First-principles data

Cs2HBr [P4/mmm] by PET-MAD-S 1.6 (machine-learned potential) -> mean atomic volume 35 Å³/atom
Na3As-type trisodium antimonide, (0001) in-plane biaxial strain of -0.75% by HSE06 -> calculated minimum direct energy gap 1.077 eV; vs experiment: Na3Sb (hexagonal, Na3As type, P63/mmc): band gap = 1.1 eV (n-type)
α-iron(II) sulphate [Cmcm, No. 63], uniaxial [100] strain of +1.2% by PBE -> net magnetization 0.7 Bohr magnetons per atom
cubic Au$_3$Zn [Pm-3m, No. 221] by optB88-vdW -> mean atomic volume 17 Å³/atom; vs experiment: Au3Zn (Cmce): volume = 16.26 Å³/atom (diffraction)
HfSiO4 [Cmmm] by HSE06 -> calculated bandgap energy 3.6 eV; vs experiment: HfSiO4 (amorphous): band gap = 6.0 eV
orthorhombic Y$_2$CoZn$_4$Pb$_4$ [Pmm2, No. 25], (010) in-plane biaxial strain of +2% by PBE -> mean atomic volume 23 Å³/atom
tetragonal TiWO$_5$ [I4mm, No. 107] by PET-OMAD-S (machine-learned potential) -> mean atomic volume 17 Å³/atom
hexagonal Y166 [P6/mmm, No. 191], +2.4% [0001] uniaxial strain, lateral dimensions fixed by PBE -> average distance from each atom to its closest neighbor 2.787 Å, shortest Mn–neighbor distance in the first coordination shell 2.726 Å, first-shell Mn bond distance (max.) 2.832 Å
trigonal PtSnSe$_4$ [P-3m1, No. 164] by PBE+D3(BJ) -> volumetric mass density 7.736 g/cc, average distance from each atom to its closest neighbor 2.631 Å, unit-cell parameter a 3.812 Å, cell parameter along the c axis 10.74 Å, average nearest-neighbor distance at the 6-coordinate Pt site 2.535 Å
hexagonal CaGa$_2$ [P6$_3$/mmc, No. 194], (0001) in-plane biaxial strain of +2% by PET-OMat-S (machine-learned potential) -> lowest zone-center optical phonon frequency (negative if imaginary) 99.76 cm⁻¹
zircon-type YAsO4 [I41/amd], -0.8% uniaxial strain along [100] by PBE -> ε(0) 10
cubic aluminium nitride [F-43m, No. 216], uniaxial [001] strain of -1% by PBE -> energy difference ΔE with respect to the unstrained lattice 0.604 meV/atom, tension-positive uniaxial stress -1.729 GPa
gallium(III) antimonide, -2.4% [001] uniaxial strain, lateral dimensions fixed by PBE+D3 -> calculated bandgap energy 0.0 eV; vs experiment: unstrained GaSb (F-43m): band gap = 0.67 eV (298 K)
trigonal tellurium by r2SCAN+D3(BJ) -> mean atomic volume 34 Å³/atom; vs experiment: volume = 33.94 Å³/atom (diffraction)
monoclinic Ta$_2$NbVO$_{10}$ [Pm, No. 6], +3% [100] uniaxial strain, lateral dimensions fixed by PBE -> calculated minimum direct energy gap 1.579 eV
Sn2SSe [Pmm2] by PET-OMat-S (machine-learned potential) -> mean atomic volume 27 Å³/atom
orthorhombic Ni$_2$GeSi [Pmc2$_1$, No. 26], uniaxial [100] strain of -3% by MACE-MPA-0 (machine-learned potential) -> energy difference ΔE with respect to the unstrained lattice 2.090 meV/atom, tension-positive uniaxial stress -1.730 GPa
hexagonal MnZn$_3$ [P6$_3$/mmc, No. 194] by PBEsol -> volumetric mass density 7.867 g/cc, average distance from each atom to its closest neighbor 2.626 Å, unit-cell parameter a 5.355 Å, cell parameter along the c axis 4.268 Å, average nearest-neighbor distance at the 12-coordinate Zn site 2.658 Å; vs experiment: a = 2.75 Å (ε', Ni3Sn type, hcp subcell, metastable quenched phase)
HfZrO4 [P-4m2] by GLLB-SC -> calculated minimum direct energy gap 7.472 eV
orthorhombic nickel monotelluride [Cmcm, No. 63] by TPSS -> average DOS within approximately ±0.4 eV of the Fermi level 0.609 states/eV per atom
monoclinic TiNb$_7$N$_8$ [P2/m, No. 10] by PBEsol -> average nearest-neighbor distance at the 6-coordinate Ti site 2.124 Å
cubic tetrairon mononitride [Pm-3m, No. 221] by LDA -> net magnetization 1.5 Bohr magnetons per atom; vs experiment: saturation moment per atom = 1.78 μB (cubic, low temperature)
orthorhombic AgCu$_5$Sn$_2$ [Amm2, No. 38] by SevenNet-l3i5 (machine-learned potential) -> compression modulus 105 GPa
SrAl6HfO12 [C2], -0.75% biaxial strain in the (001) plane by PBE -> first-shell O bond distance (max.) 1.839 Å, strain along the (001) plane normal 0.180 %